DFT results

[r2SCAN] BeSc2P2Te (space group P-6m2): calculated band gap Eg = 0.7 eV
[PBE] ZrNb3O8 (space group Pmm2): average DOS within approximately ±0.4 eV of the Fermi level = 0.265 states/eV per atom
[r2SCAN] NaLiI6O16 (space group P-4): cell volume per atom = 16 Å^3/atom
[rev-vdW-DF2] ZnPTe3 (space group R-3): hole effective mass (harmonic mean over directions) = 0.323 m_0
[PET-MAD-S 1.6 (machine-learned potential)] MoPdGe (space group P4/nmm): ΔEf = -0.1 eV/atom
[PBEsol] GaY3N4 (space group P-43m): G_Hill = 31.40 GPa, VRH Young's modulus = 86.95 GPa, elastic stiffness c11 = 148.1 GPa, elastic stiffness c12 = 114.2 GPa, elastic stiffness c44 = 47.33 GPa
[RPBE] zinc-blende GaAs (space group F-43m), +2% axial strain in the [110] direction (remark: without LO-TO splitting): highest Γ-point phonon frequency = 248 cm^-1; vs measured: unstrained GaAs (F-43m): highest zone-centre phonon 269 cm⁻¹ (far-infrared ellipsometry)
[PBEsol] SrTaP2Br (space group Ima2): average DOS within approximately ±0.2 eV of the Fermi level = 0.233 states/eV per atom
[PBEsol] MnNi3 (space group P-6m2): average DOS within approximately ±0.2 eV of the Fermi level = 1.615 states/eV per atom, average Fermi velocity = 2.210 10⁵ m/s, degree of spin polarisation around EF = -23.44 %, maximum atom-resolved spin moment = 0.497 μ_B; vs measured: MnNi3 (phase not stated): ordered moment 3.2 μB (for Mn, ordered alloy, approximate, neutron diffraction and magnetization)
[PBE] PbSnS3 (space group R3m): average DOS within approximately ±0.2 eV of the Fermi level = 0.152 states/eV per atom
[PW91] Ta2Nb2WSi5 (space group R-3m): average DOS within approximately ±0.2 eV of the Fermi level = 0.626 states/eV per atom
[LAK] Sr3NbTi2O9 (space group P4/mmm): calculated band gap Eg = 0.0 eV
[PBEsol] In3AlN4 (space group R-3m): elastic stiffness c33 = 400.6 GPa, elastic stiffness c44 = 106.4 GPa, Hill-averaged Poisson ratio = 0.261, speed of sound (longitudinal, polycrystalline) = 6.660 km/s, polycrystalline transverse sound velocity = 3.785 km/s, θD from elastic constants = 555.2 K
[PBEsol] Ba2TiSnO6 (space group Fm-3m), at 4 gigapascals: cell volume per atom = 13 Å^3/atom
[r2SCAN] Ti4MoN5 (space group P-6m2): calculated band gap Eg = 0.0 eV
[HSE06@PBE] Ga2InN3 (space group R3), +1.6% uniaxial strain along [0001], other dimensions held: calculated band gap Eg = 1.8 eV
[PET-OMat-S (machine-learned potential)] InGaP2 (space group P-4m2), in the unit cell of InGaAs2: bulk modulus = 33 GPa
[PBEsol] TiGe (space group F-43m), in the unit cell of PbGe: calculated band gap Eg = 0.4 eV
[PBEsol] HfZrNb2O8 (space group Amm2), (001) biaxial strain, ε = -2% (remark: doubtful: the average over energy may be far from the value at the Fermi level itself, and can even change the other way): average DOS within approximately ±0.4 eV of the Fermi level = 0.575 states/eV per atom
[PBE] Mn2SeTe (space group P-4m2), in the unit cell of Cd2SeTe: magnetization M = 2.5 μB/atom
[PBEsol] Hg5ZnS5Se (space group P2): cell volume per atom = 25 Å^3/atom
[PBE] VNb2CN2 (space group I4mm): ΔEf = -0.8 eV/atom
[B3LYP] In2Al3P4As (space group R3m), in the unit cell of Ga2Al3P4As: calculated band gap Eg = 2.4 eV
[GLLB-SC] HfTi3O8 (space group Cmmm), (010) biaxial strain, ε = -0.75%: calculated smallest direct gap = 4.161 eV